{"compound": "palladium cobaltate delafossite", "method": "HSE06+D3", "isotropic shear modulus [GPa]": 107, "isotropic Young's modulus [GPa]": 279, "isotropic Poisson's ratio": 0.312, "elastic constant C11 [GPa]": 378, "elastic constant C12 [GPa]": 141, "elastic constant C13 [GPa]": 143}
{"compound": "pyrochlore Sn2Ta2O7", "method": "HSE06, corrected for spin-orbit coupling", "energy of formation [eV per atom]": -2.20}
{"compound": "rock-salt KCl", "space_group": "Fm-3m", "method": "HSE06", "remark": "without LO-TO splitting", "top optical phonon [cm⁻¹]": 131, "experimental value": "highest zone-centre phonon 145.4 cm⁻¹"}
{"compound": "rhombohedral CsGeCl3", "space_group": "R3m", "method": "r2SCAN", "volume [Å³ per atom]": 32.4}
{"compound": "CuSe3Br", "space_group": "Pmna", "method": "HSE06", "computed least direct gap [eV]": 2.45}
{"compound": "orthorhombic diindium tritelluride", "space_group": "#44", "method": "r²SCAN+D3", "lattice constant a [Å]": 4.382, "lattice constant b [Å]": 13.199, "lattice constant c [Å]": 6.260}
{"compound": "orthorhombic TlTaS3", "space_group": "#62", "method": "vdW-DF3-opt2", "energy of formation [eV per atom]": -0.87}
{"compound": "H4B2O4", "space_group": "P21/c", "method": "MS2", "volume [Å³ per atom]": 9.6, "experimental value": "volume 8.98 Å³/atom (273 K, diffraction)"}
{"compound": "α-lithium nitride", "method": "r2SCAN", "cohesive energy [eV per atom]": 2.83}
{"compound": "LaCoGe3", "space_group": "I4mm", "method": "r²SCAN+rVV10", "cohesive energy [eV per atom]": 4.88}
{"compound": "BaTiSi3O9", "space_group": "P-6c2", "method": "HSE06+D3", "computed least direct gap [eV]": 5.21}
{"compound": "wolframite-type magnesium tungsten oxide", "system": "on the r2SCAN structure", "method": "evGW0", "computed least direct gap [eV]": 5.72, "experimental value": "band gap 4.06 eV (wolframite, direct, optical absorption)"}